Simulation summary

PBE run on CdMgCu2Be8 (P-4m2, #115), gold at the copper position, sublattice concentration 1/8 finished: lattice constant a = 4.459 angstrom, lattice constant c = 6.327 angstrom, mean dopant-site bond length (CN = 16) = 2.679 angstrom, atomic volume change ΔΩ/Ω0 = 1.163 %
LDA run on HgCdSSe(11-20) slab (R3m, #160), slab thickness = 8.4 Å finished: ⟨dNN⟩ = 2.491 angstrom, separation of the film's two opposite outermost atomic planes = 7.011 angstrom, shortest interatomic distance d_min = 2.446 angstrom
HSE06@PBE run on HfZrO4 (HZO) (Cmmm, #65), (100) surface, slab thickness = 13.7 Å finished: calculated energy gap = 5.63 eV
PBEsol run on chalcopyrite copper aluminum disulfide, neutral aluminum antisite on the copper site, cell size N_atoms = 32 finished: calculated largest Eg near the Fermi energy = 1.621 eV, calculated HOMO-LUMO gap = 0.000 eV; vs experimental value: undoped CuAlS2 (I-42d): band gap = 3.4 eV
PW91 run on A15 IrNb3 finished: N(E) within ~0.4 eV of EF = 0.766 states/eV per atom
HSE06 run on wurtzite aluminum arsenide(11-20) slab, slab thickness = 10.0 Å finished: electron affinity (EA) = 3.69 eV; vs experimental value: AlAs (zincblende, F-43m): electron affinity = 3.5 eV (298 K)
PBE run on Al3Hf8Ge (P422, #89), indium at the aluminum position (site 2 of 3), sublattice concentration 1/6 finished: N(E) within ~0.4 eV of EF = 0.812 states/eV per atom
PBE run on Zn2SeTe (P-4m2, #115), antimony at the tellurium position, 25% Sb-doped finished: calculated largest Eg near the Fermi energy = 0.545 eV, calculated HOMO-LUMO gap = 0.000 eV; vs experimental value: undoped ZnSe0.5Te0.5 (alloy, F-43m): band gap = 2.12 eV
WC run on NiTeSe(11-20) slab (P3m1, #156), slab thickness = 7.5 Å finished: N(E) within ~0.2 eV of EF = 0.594 states/eV per atom
r2SCAN run on gallium antimonide-I(110) slab, slab thickness = 13.2 Å finished: electron affinity (EA) = 4.09 eV; vs experimental value: electron affinity = 4.06 eV (single crystal, (110) face, photoelectric threshold minus gap)
PBEsol run on Zn2C (Pnnm), Li substituting for Zn, 1 in 16 finished: N(E) within ~0.4 eV of EF = 0.147 states/eV per atom
WC run on Au2Sr(11-20) slab (P6/mmm, #191), slab thickness = 7.2 Å finished: WF = 3.31 eV
PBEsol run on Ge3Si3N8 (P-6, #174), oxygen at the nitrogen position (next to 3 Ge), sublattice concentration 1/16 (remark: doubtful) finished: total spin magnetic moment of the cell = 0.332 Bohr magnetons, largest atomic spin magnetic moment = 0.034 Bohr magnetons
LDA run on AlCuCo(110) slab (F-43m, #216), slab thickness = 3.9 Å finished: net magnetic moment μ = 0.19 μB per atom
RPBE run on CsKH2F4 (I422) (remark: doubtful) finished: hole effective mass mh* harmonically averaged over directions = 5.001 m₀
vdW-DF-C09 run on BiAuAsCl (R3m, #160), freestanding sheet, number of layers: 3 finished: N(E) within ~0.2 eV of EF = 0.648 states/eV per atom
HSE06@PBE run on SnMg2SiN4(100) slab (I-4, #82), slab thickness = 11.8 Å finished: electron affinity (EA) = 5.27 eV
PBEsol run on MgO (magnesium oxide), (001) slab, thickness ≈ 8 Å, Ni substituted for the outermost Mg finished: N(E) within ~0.2 eV of EF = 0.308 states/eV per atom, spin polarisation near the Fermi level = -53.11 %, largest atomic spin magnetic moment = 1.377 Bohr magnetons
MACE-MPA-0 (machine-learned potential) run on theta-alumina(001) slab, slab thickness = 5.5 Å finished: E_surf = 0.88 J/m^2; vs experimental value: Al2O3 (phase not stated): mean surface energy = 0.905 J/m² (polycrystal)
LDA run on GeBiSbTe4 (R3m), sheet, 2 layers (remark: doubtful) finished: WF = 4.36 eV
PBEsol run on Ga3Al2PAs4 (Cm) finished: cell volume per atom = 22.6 Å³/atom
HSE06@PBE run on α-molybdenum trioxide (Pnma, #62) finished: calculated direct gap Eg,dir = 4.265 eV; vs experimental value: MoO3 (orthorhombic alpha-MoO3, Pnma): smallest direct gap = 3.2 eV (nanostructure, diffuse reflectance spectroscopy)
PBEsol run on MgAl7 (R-3m), (11-20) surface, 4.3 Å film finished: E_surf = 1.05 J/m^2
PBEsol run on V2TiHfO8 (Cmm2, #35), neutral titanium antisite on the vanadium site (site 1 of 2), cell size N_atoms = 24 finished: average displacement of first-nearest-neighbor atoms away from the defect site = 0.028 angstrom, maximum host-atom displacement Δr_max = 0.045 angstrom
PBEsol run on α-V2O5 (Pmmn), (010) surface, 5.8 Å film finished: electron affinity (EA) = 5.07 eV; vs experimental value: V2O5 (Pmmn): electron affinity = 6.46 eV
PBE+D3(BJ) run on SiGeO4(100) slab (P-42_1m, #113), slab thickness = 6.5 Å (remark: doubtful: it includes the strain energy of another functional's geometry) finished: E_surf = 1.23 J/m^2
PBEsol run on Al3NiRu2 (Cmmm, #65), iron at the ruthenium position, 25% Fe-doped (remark: doubtful) finished: N(E) within ~0.4 eV of EF = 0.412 states/eV per atom
vdW-DF-cx run on β-zirconium nitride chloride, freestanding sheet, number of layers: 2 finished: conduction-band effective mass = 0.58 m₀
PBE+D3(BJ) run on rock-salt LaSb (Fm-3m), neutral La vacancy, 32-atom cell finished: N(E) within ~0.4 eV of EF = 0.383 states/eV per atom
PBEsol run on AlGa2In3As6 (P3m1, #156), tin at the arsenic position (site 6 of 6), sublattice concentration 1/18 finished: lattice constant a = 4.187 angstrom, lattice constant c = 20.43 angstrom, mean dopant-site bond length (CN = 4) = 2.659 angstrom, atomic volume change ΔΩ/Ω0 = 1.342 %
PBE run on Ga3Ge2 (R-3m, #166), neutral gallium vacancy (next to 6 Ga and 6 Ge), cell size N_atoms = 35 finished: N(E) within ~0.4 eV of EF = 0.429 states/eV per atom
PET-MAD-S 1.6+D3(BJ) (machine-learned potential) run on Al2Ga2InAs5 (R3m, #160) finished: single-crystal elastic constant C44 = 31.93 GPa, Poisson's ratio (Hill) = 0.265, Vickers hardness (empirical model) = 5.512 GPa, polycrystalline longitudinal elastic wave velocity vl = 4.871 km/s, vt (polycrystal) = 2.755 km/s, Debye temperature derived from elastic moduli = 318.1 K